First-principles data

revPBE gives SiPb (space group Fm-3m) a calculated E_g of 0.00 eV. WC gives fcc titanium a density of states at the Fermi level of 1.656 states/eV per atom, a mean carrier speed at the Fermi energy of 3.615 10⁵ m/s, a second-order elastic constant C12 of 112.2 GPa and a second-order elastic constant C44 of 61.85 GPa. PW91 predicts that AgIn2Sn2 (space group No. 107) has a N(E) within ~0.2 eV of E_F of 0.453 states/eV per atom. PET-OMat-S (machine-learned potential) gives MgCuO2 (space group No. 187) (remark: without LO-TO splitting) a top zone-centre optical mode of 546 cm^-1. SevenNet-l3i5 (machine-learned potential) gives NaAgO (space group No. 123) a second-order elastic constant C44 of 16.95 GPa, a Poisson's ratio (Voigt–Reuss–Hill average) of 0.280, a polycrystalline longitudinal sound velocity of 4.195 km/s, a shear sound speed (polycrystalline) of 2.320 km/s and a θ_D from the mean sound velocity of 305.2 K. SCAN gives pyrite-type palladium diselenide (uniaxial strain ∥ [111]: -2%) a N(E) within ~0.4 eV of E_F of 0.534 states/eV per atom. PBEsol gives MgZn5S3Se3 (space group Pm) a formation energy per atom of -0.81 eV per atom. r²SCAN+rVV10 gives MgFeO3 (space group No. 148) ((0001) biaxial strain, ε = +4.5%) a N(E) within ~0.2 eV of E_F of 0.954 states/eV per atom, a spin polarization around the Fermi energy of -15.57 % and a largest on-site spin moment of 2.457 Bohr magnetons. PBE+SOC predicts that SnGeS2 (space group No. 166) (remark: doubtful: it includes the strain energy of another functional's geometry) has a formation energy per atom of -0.30 eV per atom. PBE+D3(BJ) gives Ti3MoS7Se (space group No. 156) a N(E) within ~0.4 eV of E_F of 0.338 states/eV per atom. HSE06@PBE predicts that NaZnHBr2 (space group No. 47) (pressure: 5 GPa) has a calculated minimum direct energy gap of 3.465 eV. PBE0 gives zirconium titanate (space group No. 65) a calculated E_g of 4.47 eV. When ZrTiO4 (alloy, Pbcn) is measured, the band gap is 3.65 eV (diffuse reflectance at room temperature). rVV10 predicts that B2NAs (space group No. 187) has an average volume per atom of 14.0 Å³/atom. GW (G0W0 from PBE) gives Ge2STe (space group No. 8) ((001) biaxial strain, ε = +2%) a calculated E_g of 0.31 eV. PBE gives tantalum pentoxide (space group No. 65) (remark: doubtful: it includes the strain energy of another functional's geometry) an energy per atom referenced to the I4/mmm structure of -110.9 meV per atom. PBE gives InBi5 (space group No. 189) an average volume per atom of 31.9 Å³/atom. PET-OMAD-S (machine-learned potential) predicts that rhombohedral barium titanate has an average volume per atom of 12.8 Å³/atom. In the lab, it shows a volume of 12.85 Å³/atom (diffraction). SevenNet-l3i5 (machine-learned potential) gives ZrTaNb2N4 (space group No. 156) ((0001) biaxial strain, ε = +1.2%) a strain-induced change in total energy of 5.250 meV per atom and a mean biaxial stress (tension positive) of 6.120 GPa. optB88-vdW predicts that CsAu2I3 (space group No. 63) has an electron effective mass m* of 0.29 mₑ. PBE+D3(BJ) predicts that W2TiVS8 (space group No. 25) has a N(E) within ~0.4 eV of E_F of 0.474 states/eV per atom. MACE-MPA-0 (machine-learned potential) predicts that CdZn3SeTe3 (space group No. 156) (pressure: 3 GPa) has a lowest q = 0 optical phonon frequency ν_opt (minus sign if imaginary) of 23.95 cm^-1. rev-vdW-DF2 predicts that CrVAs2Cl2 (space group No. 187) (uniaxial strain ∥ [11-20]: +0.5%) (remark: doubtful) has a N(E) within ~0.4 eV of E_F of 0.554 states/eV per atom, a largest on-site spin moment of 0.706 Bohr magnetons and a strain-induced change in total energy of -4.479 meV per atom. PBE+D3(BJ) predicts that ScVAs3I3 (space group Pm) (-1.2% biaxial strain in the (001) plane) has an average volume per atom of 27.3 Å³/atom. MACE-MPA-0 (machine-learned potential) predicts that Ge3SSeTe (space group No. 156) has an average volume per atom of 24.2 Å³/atom. PBEsol gives rutile (titanium dioxide) ((001) biaxial strain, ε = -1%) (remark: doubtful) an ε(0) of 289.7. Experiment gives unstrained TiO2 (rutile, P42/mnm) a static permittivity of 104 (ceramic, microwave frequency). LDA gives La2NiP2Se (space group P-6m2) a largest on-site spin moment of 0.957 Bohr magnetons. PBE predicts that scandium niobate (space group No. 119) has an average volume per atom of 13.5 Å³/atom. rev-vdW-DF2 predicts that HfMo2Se6 (space group P-3m1) has a formation energy per atom of -0.68 eV per atom. MACE-MPA-0 (machine-learned potential) gives Li2MnNbO4 (space group No. 74) ((010) biaxial strain, ε = +0.75%) an average volume per atom of 10.6 Å³/atom. PBE predicts that Co4NiSi10 (space group No. 12) has a lattice parameter a of 12.57 Å, a unit cell dimension b of 3.796 Å, a lattice parameter c of 9.301 Å, a mass per unit volume of 4.941 g/cm3, an average nearest-neighbor distance of 2.312 Å and a conventional unit cell angle β of 119.4 degrees. LDA gives MoVS4 (space group No. 187) ((0001) biaxial strain, ε = +3%) a N(E) within ~0.2 eV of E_F of 0.522 states/eV per atom, a spin polarization around the Fermi energy of -17.93 % and a largest on-site spin moment of 0.243 Bohr magnetons. PBEsol gives ZrNbMn (space group No. 74) a N(E) within ~0.2 eV of E_F of 0.870 states/eV per atom, a spin polarization around the Fermi energy of 6.89 % and a largest on-site spin moment of 0.249 Bohr magnetons.